Within r2SCAN, body-centered cubic vanadium is found to have an atomic volume of 13.3 Å³/atom. Experiment gives it a volume of 13.88 Å³/atom (diffraction).

Within SevenNet-0 (machine-learned potential), HgZnSeTe [P3m1] is found to have an atomic volume of 30.2 Å³/atom.

Y2PtAuZn2 [P4mm, no. 99] (m/n superlattice, m = 2, n = 2) was studied in PBEsol, where its atomic volume equals 19.1 Å³/atom.

Within WC, TiCuNiAl [P4mm, no. 99] is found to have an atomic volume of 12.9 Å³/atom.